DFT results

According to GGA-PBEsol, RbOs₂O₆ (Fd3̄m) (ε_biax = +2% in the (001) plane) has a volume of 15 Å³ per atom. As measured, unstrained RbOs2O6 (Fd-3m) has a volume of 14.37 Å³/atom (300 K, diffraction).
At the PBE+U level, NbMn₃P₄O₁₆ (Pm) shows a volume of 13 Å³ per atom.
At the GFN1-xTB (tight binding) level, GeSi₄C₇ (P6̄) (remark: doubtful: it relaxed to a cell whose proportions differ from the given one's by over 8%) shows a volume of 15 Å³ per atom.
According to DFT-LDA, Mo4SeS (P3m1) has a volume of 15 Å³ per atom.
According to PET-OMAD-S (machine-learned potential), ordered Ga₀.₂₅Al₀.₇₅N (P4̄3m) has a volume of 11 Å³ per atom.
At the WC level, AgCuCoSn (F4̄3m) shows a volume of 15 Å³ per atom.
According to optB88-vdW, PdPtTe2 (R3m) has a volume of 24 Å³ per atom.
At the GFN1-xTB (tight binding) level, ordered InP₀.₅As₀.₅ (P4̄m2) (ε_biax = +0.5% in the (001) plane) shows a volume of 27 Å³ per atom.